BLYP gives V2O3 in C2/m a calculated band gap of 0.0 eV. Experimentally, V2O3 (C2/c) has a band gap of 0.6 eV (at an unstated temperature).

HSE predicts that WMo₂Ge₄Si₂ in Fmm2 has a calculated band gap of 0.0 eV.

GGA-PBEsol gives a (100) slab of Pt₂PdNi₆ in P4₂/mnm (film thickness 15.3 Å) a calculated band gap of 0.0 eV.

SCAN predicts that SrPd₃Ga in P4/nmm has a calculated band gap of 0.0 eV.

LC-ωPBE predicts that Sr2Pb2S2TeSe in Pm has a calculated band gap of 6.4 eV.

HSE predicts that a (112̄0) slab of SrNiCuSi in P6̄m2 (film thickness 6.1 Å) has a calculated band gap of 0.0 eV.

HSE predicts that the (100) surface of Na2HgSnSe4 in I-4 (6.7 Å film) has a calculated band gap of 3.0 eV.

HSEsol gives KCrOsO₆ in P312 (remark: not the ground state) a calculated band gap of 0.7 eV.

HSE gives a (101)-oriented film of Ti₂WSi₂ (approximately 11 Å thick, indexed in the ordered unit cell, with Zr on the outermost Ti sites) a calculated band gap of 0.0 eV.

r²SCAN+D3(BJ)-ATM gives a (100) slab of Nb₄W₅ in I4/mmm (film thickness 14.4 Å) a calculated band gap of 0.0 eV.

HISS predicts that MgHg2S3 in Imm2 has a calculated band gap of 1.9 eV.

GGA-PBEsol predicts that a (101̄0) slab of TaW₆ in R3̄ (film thickness 6.8 Å) has a calculated band gap of 0.0 eV.

HSE12s gives a (010) slab of TiTaO₄ in P2₁/c (film thickness 9.4 Å) a calculated band gap of 2.3 eV.

HSE predicts that a (112̄0) slab of RhNi₂Te₆ in P3̄1m (film thickness 6.7 Å) has a calculated band gap of 0.0 eV.

HSE gives Ta₃MoN₄ in P2/m a calculated band gap of 0.0 eV.

GGA-PBEsol predicts that a (11-20) film of ZrTa2WC4 (about 8 Å thick, with V for the outermost Ta) has a calculated band gap of 0.0 eV.

r²SCAN50 gives Mg₅BeS₃Te₃ in Cm a calculated band gap of 5.4 eV.

rVV10 gives NbS₂ in P6̄m2 a calculated band gap of 0.0 eV. When NbS2 (phase not stated) is measured, the band gap is 0 eV (a metal, no gap).

GGA-PBEsol predicts that a (010) slab of RhCu₅ in C2/m (film thickness 7.3 Å) has a calculated band gap of 0.0 eV.

HSE predicts that a (100) slab of BaZnAl₃ in I4̄m2 (film thickness 11.2 Å) has a calculated band gap of 0.0 eV.

HSE gives the (311) surface of Sc3Ga in Pm-3m (7.8 Å film) a calculated band gap of 0.0 eV.

HSE03 predicts that an ultrathin sheet of ordered ZrSe₁.₅Te₀.₅ in Cm (2-layer) has a calculated band gap of 0.3 eV.

HSEsol predicts that KBr₂ in C2/m has a calculated band gap of 3.3 eV.

GGA-PBEsol predicts that a (101̄0) slab of MgO in P6₃mc (film thickness 11.3 Å) has a calculated band gap of 2.0 eV. When bulk MgO (Fm-3m) is measured, the band gap is 7.8 eV (direct).

r²SCAN gives the (11-20) surface of CdHgSSe in P3m1 (4.2 Å film) a calculated band gap of 2.1 eV.

r²SCAN+rVV10 predicts that an ultrathin sheet of MoTe₂ in P6₃mc (2-layer) has a calculated band gap of 1.1 eV. When MoTe2 (phase not stated) is measured, the optical gap is 1.1 eV (monolayer, approximate optical transition energy).

GGA-PBEsol gives a (112̄0) slab of Ge₃Si₆C in R3m (film thickness 3.7 Å) a calculated band gap of 0.6 eV.

HSE gives a (100) slab of K2NiF4-type Ca₂SiO₄ in I4/mmm (film thickness 5.3 Å) a calculated band gap of 3.2 eV.

rVV10 gives HgGaTeI in P3m1 a calculated band gap of 0.4 eV.

WC predicts that a (001) slab of CaIr₄Si₂ in P4₂/mnm (film thickness 9.6 Å) has a calculated band gap of 0.0 eV.

HSE predicts that a (112̄0) slab of BeZn₂Se₂Te in P3m1 (film thickness 9.9 Å) has a calculated band gap of 2.9 eV.

HSE predicts that the (010) surface of Pb3Sn2Se5 in Immm (9.1 Å film) has a calculated band gap of 1.0 eV.